First-principles data

trisodium yttrium hexafluoride (Na$_{3}$YF$_{6}$) (#225) by GW (G0W0@PBEsol) -> theoretical minimum direct band gap 9.066 eV
ordered Hf$_{0.5}$Ti$_{0.5}$O$_{2}$ (#173) by GGA-PBEsol -> theoretical minimum direct band gap 4.087 eV
YAlBN3 (P3m1) by GW (G0W0@PBE) -> theoretical minimum direct band gap 2.849 eV
YScN$_{2}$ (#123), uniaxial strain ∥ [110]: -0.8% by GGA-PBE (remark: doubtful: the gap is so narrow that the bands may be crossed or inverted) -> theoretical minimum direct band gap 0.055 eV
Pb$_{3}$SeTe$_{2}$ (#187) by HSE03 -> theoretical minimum direct band gap 0.832 eV
GaAl$_{2}$Sb$_{3}$ (#44), uniaxial strain ∥ [010]: +2%, transverse dimensions constant by HSE06@PBE -> theoretical minimum direct band gap 1.131 eV
In$_{3}$Se$_{2}$S (#8) by PBE0@PBE -> theoretical minimum direct band gap 1.587 eV
Cu$_{2}$InAlO$_{4}$ (#10) by HSE -> theoretical minimum direct band gap 2.666 eV
In$_{2}$GaAlO$_{6}$ (#187), -0.5% (0001) biaxial strain by PBE0@PBE -> theoretical minimum direct band gap 4.219 eV
β-bismuth(I) iodide (#12) by rev-vdW-DF2 -> theoretical minimum direct band gap 0.577 eV; vs experiment: band gap 0.14 eV (ARPES on cleaved)
Si$_{3}$P$_{4}$ (#159) by GGA-PBEsol -> theoretical minimum direct band gap 0.743 eV
ordered In$_{0.5}$Al$_{0.5}$P (#156) by GLLB-SC -> theoretical minimum direct band gap 2.742 eV; vs experiment: In0.5Al0.5P (alloy, F-43m): smallest direct gap 2.69 eV (film, 5 K)